With PBE, we obtain for NaFe2S4 [P2/m] a net magnetic moment μ of 0.43 μB/atom.
With PBEsol, we obtain for hexagonal LiO [P6_3/mmc] (+1.5% biaxial strain in the (0001) plane, other dimensions held) a softest optical mode frequency at q = 0 (negative if unstable) of 131.4 cm⁻¹, an average ε_∞ of 3.191, a mean long-wavelength refractive index of 1.786 and an optical anisotropy Δn (n_e − n_o) of 0.321.
Calculations on InGaAs2 [Aem2] (-0.5% uniaxial strain along [001]) with PBEsol yield a strain energy per atom of 0.128 meV per atom and a longitudinal stress in uniaxial tension (+) or compression (−) of -0.254 GPa.
Calculations on WC-type NbN with PBE yield a second-order elastic constant C33 of 762.8 GPa and a second-order elastic constant C44 of 214.9 GPa.
With WC, we obtain for Ga4P3Sb [Amm2] a mean atomic volume of 22.5 Å³/atom.
Calculations on PbY2ZrO6 [R32] (on the lattice of PbSc2ZrO6) with rSCAN yield a calculated band-gap energy of 2.23 eV.
With GLLB-SC, we obtain for a sheet of InTe a calculated min. direct gap of 2.395 eV.
Calculations on Sc5AlN6 [P31m] with PET-MAD-S 1.6 (machine-learned potential) yield a bulk modulus B of 157 GPa.
Calculations on NbP [I4_1md] (+0.5% biaxial strain in the (100) plane) with PET-MAD-S 1.6 (machine-learned potential) (remark: without LO-TO splitting) yield a highest Γ-point phonon frequency of 356 cm⁻¹. As measured, unstrained NbP (non-centrosymmetric body-centred tetragonal (NbAs type), I41md) has a highest zone-centre phonon of 389.2 cm⁻¹ (single crystal, 300 K, polarized micro-Raman).
Calculations on Zn2SSe [P-4m2] (+1.5% biaxial strain in the (001) plane) with HSE06@PBE yield a calculated band-gap energy of 2.45 eV.
With r²SCAN, we obtain for Cd6Se3TeS2 [P2] a mean distance d_avg of the 4 nearest atoms from the Cd site of 2.686 Å.
With GFN1-xTB (tight binding), we obtain for W3MoSe8 [Pmm2] (-0.8% uniaxial strain along [100]) a mean atomic volume of 18.9 Å³/atom.
With PBEsol, we obtain for BaMnSb2 [I4/mmm] (-1.5% uniaxial strain along [110]) a net magnetic moment μ of 0.00 μB/atom.
Calculations on β-Si3N4 with HSE06@PBE yield a calculated band-gap energy of 5.72 eV. In the lab, Si3N4 (amorphous) shows a band gap of 5.0 eV (298 K).
With PBE, we obtain for ZrTiFe4 [P-3m1] a net magnetic moment μ of 0.96 μB/atom.
With PBEsol, we obtain for Al4PAs2Sb [Pmm2] (+3% biaxial strain in the (001) plane) an electron effective mass m* of 0.29 m_e.